We ran r²SCAN+D3(BJ)-ATM on a neutral cadmium vacancy defect (site 4 of 7) in Cd7SSe2Te4 [Cm, No. 8] (28-atom simulation cell) (remark: doubtful: the moment doesn't fit the electron count, so bands are partly filled on this k-mesh) and found that its computed widest DOS gap near the Fermi level E_F is 1.124 eV and its computed energy separation between the highest filled and lowest empty states is 0.000 eV. We ran HSE06 hybrid DFT on BaCu4Se3 [Cmcm, No. 63] and found that its computed widest DOS gap near the Fermi level E_F is 0.682 eV and its computed energy separation between the highest filled and lowest empty states is 0.682 eV. We ran rMGGAC on 8H-SiC [P63mc] and found that its computed widest DOS gap near the Fermi level E_F is 2.417 eV and its computed energy separation between the highest filled and lowest empty states is 2.417 eV. When SiC (P63mc) is measured, the band gap is 2.86 eV (8H, indirect, exciton gap). When Mg3ZnGe2O8 [R-3m, No. 166] is calculated with HSE06 hybrid DFT, the computed widest DOS gap near the Fermi level E_F is 4.385 eV and the computed energy separation between the highest filled and lowest empty states is 4.385 eV. When Ba2LaNbO6 [C2/m, No. 12] is calculated with DFT (PBEsol), the computed widest DOS gap near the Fermi level E_F is 3.115 eV and the computed energy separation between the highest filled and lowest empty states is 3.115 eV. We ran DD-r²SCANH on an indium dopant on a hafnium site in HfV2MoO10 [Pmn2_1, No. 31] (1 of 4 replaced) (remark: doubtful) and found that its computed widest DOS gap near the Fermi level E_F is 2.826 eV. When Ga5P3As2 [Imm2] is calculated with DD-r²SCANH, the computed widest DOS gap near the Fermi level E_F is 2.188 eV and the computed energy separation between the highest filled and lowest empty states is 2.188 eV. As measured, GaAs0.4P0.6 (alloy, F-43m) has a band gap of 2.1 eV (300 K). We ran HSE06 hybrid DFT on an aluminum dopant on a gallium site in Ga2Ti2O7 [P2_1/c, No. 14] (1 of 8 replaced) and found that its computed widest DOS gap near the Fermi level E_F is 5.218 eV and its computed energy separation between the highest filled and lowest empty states is 5.218 eV. We ran DFT-LDA on an arsenic dopant on a tellurium site in AgInSnTe4 [I-4, No. 82] (1 of 20 replaced) and found that its computed widest DOS gap near the Fermi level E_F is 0.402 eV and its computed energy separation between the highest filled and lowest empty states is 0.000 eV. We ran HSE06 hybrid DFT on a phosphorus dopant on a selenium site in Na3NbS2Se2 [Fmm2, No. 42] (1 of 8 replaced) and found that its computed widest DOS gap near the Fermi level E_F is 1.054 eV, its computed energy separation between the highest filled and lowest empty states is 0.880 eV, its total spin moment m_s of the cell is 1 μ_B and its maximum atom-resolved spin moment is 0.425 μ_B. We ran HSE06 hybrid DFT on C substituting for N (next to 4 Ti) in ZrTi2N2O3 [C2/m] (1 in 12) and found that its computed widest DOS gap near the Fermi level E_F is 1.421 eV, its computed energy separation between the highest filled and lowest empty states is 1.421 eV, its total spin moment m_s of the cell is 1 μ_B and its maximum atom-resolved spin moment is 0.507 μ_B. We ran HSE06 hybrid DFT on MgCdS2 [R3m] and found that its computed widest DOS gap near the Fermi level E_F is 2.807 eV and its computed energy separation between the highest filled and lowest empty states is 2.807 eV. When BeZn3Se4 [P-43m, No. 215] is calculated with HISS, the computed widest DOS gap near the Fermi level E_F is 3.472 eV and the computed energy separation between the highest filled and lowest empty states is 3.472 eV. When a chlorine dopant on a fluorine site in RbBaRhF6 [F-43m, No. 216] (doped with 16.7% chlorine) is calculated with SOGGA11, the computed widest DOS gap near the Fermi level E_F is 1.751 eV and the computed energy separation between the highest filled and lowest empty states is 1.751 eV. We ran mBJ on Ag2PtF6 [R-3] and found that its computed widest DOS gap near the Fermi level E_F is 2.502 eV and its computed energy separation between the highest filled and lowest empty states is 2.502 eV. We ran r2SCAN meta-GGA on a silver dopant on a zinc site in ZnBF5 [C2/c, No. 15] (1 of 4 replaced) and found that its computed widest DOS gap near the Fermi level E_F is 4.412 eV and its computed energy separation between the highest filled and lowest empty states is 1.330 eV. When Sb substituting for Se (site 3 of 3) in Si2SSe3 [Cm] (1 in 18) is calculated with GW (G₀W₀@r²SCAN), the computed widest DOS gap near the Fermi level E_F is 2.065 eV and the computed energy separation between the highest filled and lowest empty states is 2.065 eV. When a substitutional sulfur atom (7-fold site) in α-boron [R-3m, No. 166] (doped with 2.08% sulfur) is calculated with HSE06 hybrid DFT, the computed widest DOS gap near the Fermi level E_F is 1.594 eV and the computed energy separation between the highest filled and lowest empty states is 0.000 eV. Measurements on undoped B (phase not stated) find a band gap of 1.5 eV (0 K). When a tin dopant on a phosphorus site in In2Al2PAs3 [P-4m2, No. 115] (1 of 4 replaced) is calculated with HSE06 hybrid DFT (remark: doubtful: the k-mesh, or the interpolation on it, may be too coarse), the computed widest DOS gap near the Fermi level E_F is 0.591 eV, the total spin moment m_s of the cell is 1 μ_B and the maximum atom-resolved spin moment is 0.249 μ_B. We ran HSE06 hybrid DFT on a palladium dopant on a zirconium site in Ruddlesden-Popper Ba2ZrO4 (1 of 5 replaced) and found that its computed widest DOS gap near the Fermi level E_F is 3.701 eV and its computed energy separation between the highest filled and lowest empty states is 3.701 eV. We ran HSE06 hybrid DFT on a scandium dopant on a lanthanum site in LaCu3S3 [R-3, No. 148] (1 of 4 replaced) and found that its computed widest DOS gap near the Fermi level E_F is 2.162 eV and its computed energy separation between the highest filled and lowest empty states is 2.162 eV. We ran GW (G₀W₀@r²SCAN) on HPbSeBr [C2/m, No. 12] and found that its computed widest DOS gap near the Fermi level E_F is 2.547 eV and its computed energy separation between the highest filled and lowest empty states is 2.547 eV. When a gold dopant on a lead site in SrPbHf2O6 [Amm2, No. 38] (1 of 4 replaced) is calculated with Hartree-Fock, the computed widest DOS gap near the Fermi level E_F is 10.97 eV and the computed energy separation between the highest filled and lowest empty states is 10.97 eV. We ran HSE06 hybrid DFT on a copper dopant on a vanadium site in MgV2O5 [Cmcm, No. 63] (1 of 12 replaced) (remark: doubtful) and found that its computed widest DOS gap near the Fermi level E_F is 1.151 eV.